First-principles data

Q: What does r2SCAN meta-GGA give for monoclinic O8Pb2Ti3 (space group C2/m)?
A: The calculated direct band gap is 2.154 eV.

Q: What does r2SCAN meta-GGA give for rock-salt ScSe (space group Fm-3m) (-2% biaxial strain in the (001) plane) (remark: without LO-TO splitting)?
A: The ω_max(Γ) is 270 1/cm.

Q: What does PET-OMat-S (machine-learned potential) give for monoclinic Ca2N6SrZr3 (space group C2/m)?
A: The volume per atom is 14 Å^3/atom.

Task: estimate the DFT-LDA result for rhombohedral Nb5V2 (space group R-3m).
Answer: D(E) averaged from about 0.2 eV below to about 0.2 eV above E_F 1.561 states/eV per atom

Task: estimate the GGA-PBEsol result for cubic AuBaPSr (space group F-43m).
Answer: lowest ω_opt(Γ) (< 0 if imaginary) 68.68 1/cm and birefringence n_∥ − n_⊥ relative to the optic axis 0.000

Q: What does HSE06 hybrid DFT give for tetragonal Cl5K2STa (space group I4mm) (in the unit cell of Rb2TaSCl5)?
A: The calculated direct band gap is 3.367 eV.

Task: estimate the HSE06 hybrid DFT result for Sn2Si3Ge5 (space group R3m).
Answer: electron effective mass m* 0.15 m_e

Q: What does TASK give for tetragonal Br5In2K3 (space group I4/mmm) ([110], [001] shear strain component = +3.38%) (remark: doubtful: the differences between the cells may be largely numerical noise or rounding)?
A: The calculated E_g is 3.4 eV.

Task: estimate the GGA-PBEsol result for tetragonal CuGa2LaMg (space group I-4m2).
Answer: volume per atom 20 Å^3/atom

Q: What does optB88-vdW give for Ca2RuZn6 (space group P-3m1)?
A: The volume per atom is 18 Å^3/atom.

Q: What does HSE06 hybrid DFT give for cubic ordered Mg0.25Hg0.75Te (space group P-43m)?
A: The calculated E_g is 0.7 eV.

Q: What does DFT-LDA give for rhombohedral AsBiGa2 (space group R3m) (in the unit cell of Ga2AsSb)?
A: The D(E) averaged from about 0.2 eV below to about 0.2 eV above E_F is 0.074 states/eV per atom.

Q: What does PET-MAD-S 1.6+D3(BJ) (machine-learned potential) give for monoclinic Cu2GeMgSeTe3 (space group Cm) (in the unit cell of MgCu2SiSeTe3)?
A: The lowest ω_opt(Γ) (< 0 if imaginary) is 48.03 1/cm.

Task: estimate the HISS result for rhombohedral Mg7Se3Te4 (space group R3m).
Answer: calculated E_g 3.0 eV

Task: estimate the DFT-LDA result for SrZn2O3 (space group Immm).
Answer: volume per atom 12 Å^3/atom

Q: What does r2SCAN meta-GGA give for zincblende silicon carbide (+1% isotropic strain within the (110) plane) (remark: without LO-TO splitting)?
A: The ω_max(Γ) is 791 1/cm.
Experimentally, unstrained SiC (3C (zinc blende), F-43m) has a highest zone-centre phonon of 797.5 cm⁻¹ (292 K, FTIR reflectance).

Q: What does r2SCAN meta-GGA give for trigonal AsGaInP (space group P3m1)?
A: The elastic tensor component C33 is 154.2 GPa, the elastic tensor component C44 is 31.77 GPa, the ν_H is 0.263, the Vickers hardness (empirical model) is 5.903 GPa, the longitudinal acoustic velocity (polycrystalline average) is 4.946 km/s and the speed of sound (shear waves, polycrystal) is 2.804 km/s.

Q: What does GGA-PBEsol give for Mg6Bi2N (space group Fm-3m) (remark: without LO-TO splitting)?
A: The ω_max(Γ) is 395 1/cm.

Task: estimate the mBEEF result for Mn2RhIn (space group F-43m) (on the lattice of Mn2CoIn).
Answer: D(E) averaged from about 0.2 eV below to about 0.2 eV above E_F 0.297 states/eV per atom, mean Fermi speed 6.307 10⁵ m/s, spin polarization near the Fermi level 40.66 % and maximum atom-resolved spin moment 3.916 μB

Q: What does HSE06 hybrid DFT give for BaCd3S4 (space group P4/mmm) (at 2 GPa)?
A: The unit cell dimension a is 4.113 angstrom, the c lattice constant is 10.95 angstrom, the calculated density is 5.405 g/cc, the mean nearest-neighbor separation is 2.638 angstrom and the average Cd-site bond length (6 nearest neighbors) is 2.826 angstrom.

Q: What does EV93 give for Ca4Cl5F3 (space group Pm)?
A: The mean high-frequency relative permittivity is 2.833 and the mean long-wavelength refractive index is 1.683.

Q: What does BEEF-vdW give for W2IrPt (space group Cmmm)?
A: The D(E) averaged from about 0.2 eV below to about 0.2 eV above E_F is 0.610 states/eV per atom, the ħω_p (directional average) is 6.042 eV and the direction-averaged ρλ is 9.117 10⁻¹⁶ Ω m².

Q: What does AM05 give for rhombohedral NbO3Sr (space group R-3c) (remark: doubtful: it includes the strain energy of another functional's geometry)?
A: The energy relative to the I4/mcm phase is 0.010 meV atom⁻¹.

Q: What does GGA-PBEsol give for Cd2HgZnSTe3 (space group Amm2)?
A: The lowest ω_opt(Γ) (< 0 if imaginary) is 12.47 1/cm.